DFT results

crystal  space group  case  experiment  functional  remark  result
Ta2ZrN3 (10-10) surface  P-62m  slab thickness = 18.3 Å  -  DFT (r2SCAN)  -  DOS within ~0.2 eV of E_F 0.330 states/eV per atom
ordered GaSe0.75S0.25  P3m1  Zn substitutional on Ga (site 2 of 4), substitution level 1/16  -  DFT (LDA)  doubtful: it includes the strain energy of another functional's geometry  ΔE_sub 0.44 eV
ordered W0.5Mo0.5N  P63/mmc  O substitutional on N, doped with 25% oxygen  -  LAK  -  DOS within ~0.4 eV of E_F 0.411 states/eV per atom
TiTaSi4  F222  neutral Ta vacancy defect, 36 atoms per supercell, pure elements as reference  -  DFT (PBE)  -  formation energy E_f 3.43 eV
Ge4Si3  Cm  neutral Ge vacancy defect (site 6 of 8), supercell size: 42 atoms, chemical potential limit: Ge-rich  -  DFT (PBEsol)  -  formation energy E_f 2.20 eV
BiSb3Se3Te3  Cm  As substitutional on Se (site 2 of 3), substitution level 1/9  -  PBE+D3(BJ)  doubtful  net spin magnetisation per cell 0.449 μ_B; highest spin moment of any atom 0.040 μ_B
Cd5HgS5Se  P3m1  neutral Cd vacancy defect (site 1 of 5), supercell of 36 atoms  -  RPBE  doubtful  net spin magnetisation per cell 0.106 μ_B; highest spin moment of any atom 0.012 μ_B
Pb3C2Ge (11-20) surface  P3m1  slab thickness = 4.0 Å  -  DFT (PBE)  -  mean NN distance 2.317 Å; separation of the film's two opposite outermost atomic planes 3.364 Å; minimum atomic pair distance r_min 2.207 Å
Cs2PdI6 (100) surface  I4/mmm  slab thickness = 17.7 Å  -  CHGNet 0.3.0+D3(BJ) (machine-learned potential)  -  surface formation energy 0.19 J m⁻²
ordered Ba0.5Sr0.5O (110) surface  P4/mmm  slab thickness = 13.6 Å  -  DFT (PBE)  -  mean NN distance 2.610 Å; separation of the film's two opposite outermost atomic planes 11.04 Å; minimum atomic pair distance r_min 2.454 Å
Sr2N  R-3m  (11-20) surface, 7.6 Å film  -  DFT (PBE)  doubtful: it includes the strain energy of another functional's geometry  surface formation energy 0.55 J m⁻²
TlInHfZrO6  Cm  -  -  MACE-MPA-0 (machine-learned potential)  -  bulk modulus K 44 GPa
ordered ZnTe0.25Se0.5S0.25  P-42m  -  -  SevenNet-l3i5 (machine-learned potential)  -  atomic volume 24.2 Å³/atom
3R-MoSSe  R3m  sheet, 4 layers  MoSSe (Janus 1H monolayer, P3m1): optical gap 1.75 eV (monolayer, 77 K, photoluminescence)  rev-vdW-DF2  doubtful: the gap is so narrow that the bands may be crossed or inverted  theoretical E_g 0.06 eV
NiAs-type AuSn  -  -  volume 22.35 Å³/atom (diffraction)  PET-MAD-S 1.6 (machine-learned potential)  -  atomic volume 23.0 Å³/atom
InScO3  C2/m  -  -  DFT (PBE)  -  cell parameter a 12.10 Å; unit-cell edge length b 3.253 Å; c lattice constant 6.902 Å; crystal density 5.283 g/cc; mean NN distance 2.070 Å; lattice angle β of the conventional cell 106.0 degrees